DFT results

We ran GFN1-xTB (tight binding) on BN (space group F-43m) (+2% biaxial strain in the (001) plane, other dimensions held) (remark: without LO-TO splitting) and found that its top zone-centre optical mode is 969 cm⁻¹. As measured, unstrained BN (zinc blende (cubic), F-43m) has a highest zone-centre phonon of 1056 cm⁻¹ (Raman scattering). We ran DFT-PBE on 3C-carborundum (-3% biaxial strain in the (111) plane) and found that its hole eff. mass (directional harmonic avg.) is 0.522 m₀, its strain energy per atom is 36.83 meV per atom and its mean in-plane stress (negative in compression) is -19.57 GPa. Experiment gives unstrained SiC (3C, F-43m) a hole mass of 0.45 m_e.